Simulation summary

Formula	Symmetry	System	Method	Remark	Calculated lowest direct bandgap [eV]	observed
ScCa₂BiO₆	R3	-	GLLB-SC	-	4.593	-
Ca₄Bi₆O₁₃	Amm2	-	TASK	-	2.942	band gap 2.82 eV (powder, diffuse reflectance)
Cs₂LiAlF₆	P3̄m1	-	DSH	-	13.40	-
CdZnSc₄O₈	F4̄3m	-	CAM-B3LYP	-	7.957	-
AgH₃N₃C₃O₃Cl	R3m	-	HSE06 hybrid DFT	-	5.691	-
Mg2ZnP2	P3m1	-	MN15	-	3.766	-
2-MnP4	P-1	+1% biaxial strain in the (010) plane	mTASK	-	0.962	unstrained MnP4 (monoclinic 8-layer (8L), C2/c): band gap 0.28 eV (single crystal, thermal gap, twice the resistivity activation energy, resistivity vs temperature)
Cu₂ZrSe₃	C2/m	-	HSE06 hybrid DFT	-	1.367	-
YScInN₃	I4mm	-	MS2	-	0.999	-
TiAs₂O₆Br₂	P3̄	-	evGW0@r2SCAN	doubtful: the cells may differ in a second way, such as a distortion that only some of them made, so their differences needn't come from the stated change	4.516	-
ordered Ga₀.₅Al₀.₅S	P6̄m2	-	HSE06+D3	-	3.279	-
KAlF2Cl2	P4/mmm	-	HSE06 hybrid DFT	-	6.921	-
ordered Ti₀.₅Hf₀.₅O₂	I4₁/a	at the lattice parameters of TiGeO₄	HSE06 hybrid DFT	-	5.558	-
C40 WSi₂	-	-1% strain applied along the [11̄00] axis	sX-LDA	-	0.931	-
NaMg2AlS4	I-42m	-1.2% biaxial strain in the (100) plane	DSH	-	5.589	-
Cd3HgZn2Te6	P3m1	-	LC-ωPBE	-	5.655	-